Simulation summary

Formula  Space group  measured  Functional  Volume [Å³/atom]
Fe<sub>2</sub>TiO<sub>4</sub>  C2/c, No. 15  Fe2TiO4 (Fd-3m): volume 11.14 Å³/atom (diffraction)  r2SCAN+U  11
Tl<sub>9</sub>YSe<sub>6</sub>  I4/m, No. 87  -  r2SCAN+rVV10  29
Fe3Ni3P2  C2  -  r2SCAN meta-GGA  11
SrY<sub>3</sub>Co  Pm-3m, No. 221  -  r2SCAN meta-GGA  32